Calculated properties

crystal  symmetry  case  theory  calculated smallest direct gap [eV]  experiment
CdZnTe2  R3m  -1.5% biaxial strain in the (0001) plane  HSE06@PBE  1.711  -
ordered Sn0.2Si0.8C  P3m1  +1.6% (0001) biaxial strain, out-of-plane dimension fixed  PBE0@PBE  3.927  -
Y3In4N7  C2/m  on the lattice of Y3Sc4N7  GGA-PBEsol  1.642  -
In2O3  Pbcn  -  HSE06@PBE  2.159  In2O3 (Ia-3): optical gap 3.75 eV (direct, undoped)
SnSSe  Cm  -  GGA-PBEsol  0.379  -
MoSe2  -  nanosheet, +2.4% in-plane uniaxial strain perpendicular to the shortest lattice vector  TPSS  1.434  -
wurtzite BP  -  +1% (0001) biaxial strain, out-of-plane dimension fixed  SCAN  3.004  BP (F-43m): smallest direct gap 4.25 eV (film, photo- and electroreflectance)
GaAlSb2  P3m1  +1.5% uniaxial strain along [11-20]  PBE0@PBE  1.438  -
Ba2SnTiO6  Amm2  -  HSE06 hybrid DFT  4.183  -
chalcopyrite AgGaSe2  I-42d  -  HSE06@PBE  1.268  band gap 1.83 eV (direct)
Sn3TiS5Se3  P3m1  -  rVV10  0.368  -
AuGaCl4  C2/m  lattice fixed to that of AuAlCl4  vdW-DF-C09  1.472  -
ordered Sr0.5Ca0.5O  R-3m  -  HSE06+D4  5.209  -
Tl3BiF6  Fm-3m  -  PBE0  4.413  -
Ga6Al2P7As  P3m1  -  r2SCAN meta-GGA  1.711  -
NaLiSbNbS6  R3  -  HSE06@PBE  1.384  -
BiSbTe3  -  nanosheet, both in-plane lattice constants changed by +0.75%  GGA-PBEsol  0.995  -
GaBP2  R3m  -  PBEsol+D3(BJ)  1.146  -
fluorite CaF2  -  -  GW (G0W0@PBE)  10.72  smallest direct gap 11.7 eV (fluorite, single crystal, Γ15-Γ1 interband transition, above exciton peak, reflection spectra)
cubic PbTiO3  Pm-3m  relaxed from Pm-3m  PBE+U  1.927  -
CsKH6PbO6  R3  -  HSE06@PBE  3.840  -
ordered Ge0.25Si0.75O2  P2/m  -  PBE0@PBE  6.272  -
BiInSTe2  -  nanosheet  DFT-LDA  0.605  -
γ-Ge3N4  -  -  B3LYP  3.918  -